In the lab, GeO2 (hexagonal, quartz type, P3121) at ambient pressure shows a band gap of 6.6 eV.
Q: What does AM05 give for hexagonal GeO2 (at 3 GPa)?
A: The calculated bandgap energy is 3.44 eV.

Measurements on PtTe2 (P-3m1) find a volume of 24.43 Å³/atom (diffraction).
Task: estimate the r2SCAN+D3(BJ) result for 1T-PtTe2.
Answer: atomic volume 24.7 Å^3/atom

Task: estimate the r2SCAN result for Li2V3SeO8 (R-3m).
Answer: magnetization M 0.36 Bohr magnetons per atom

In experiments on GaAgSe2 (I-42d), the band gap is 1.83 eV (chalcopyrite, 300 K).
Q: What does LDA give for chalcopyrite GaAgSe2?
A: The calculated minimum direct band gap is 0.256 eV.

Q: What does PBE give for Al2LuYO6 (No. 164)?
A: The static dielectric constant κ is 15.8.

Q: What does LDA give for ordered Ba0.5Sr0.5ZrO3 (No. 38)?
A: The calculated bandgap energy is 3.16 eV.

Experiment gives unstrained ZrSiO4 (zircon, I41/amd) an electronic permittivity of 3.84 (at optical frequencies, approximate) and a refractive index of 1.923 (at 589.3 nm, 293 K).
Q: What does r2SCAN give for ZrSiO4 (No. 141) (-4.5% [110] uniaxial strain, lateral dimensions fixed)?
A: The frequency of the lowest Γ-point optical mode (negative values denote imaginary frequencies) is 87.17 1/cm, the relative permittivity εr (electronic contribution, averaged over directions) is 3.868 and the mean long-wavelength refractive index is 1.967.

Task: estimate the WC result for PtCo2Nb (No. 123).
Answer: atomic volume 13.0 Å^3/atom

Task: estimate the PW91 result for ordered AlP0.75As0.25 (No. 38) (-3.6% biaxial strain parallel to (001)).
Answer: atomic volume 20.6 Å^3/atom

Q: What does r2SCAN give for ordered CdSe0.5Te0.5 (No. 115)?
A: The energy per atom referenced to the R3m atomic arrangement is -4.721 meV per atom.

Q: What does RPBE give for KNaI2 (R-3m) (-1.5% biaxial strain in the (0001) plane)?
A: The atomic volume is 43.2 Å^3/atom.

Q: What does optB88-vdW give for rhombohedral double perovskite TaBiBa2O6?
A: The atomic volume is 16.2 Å^3/atom.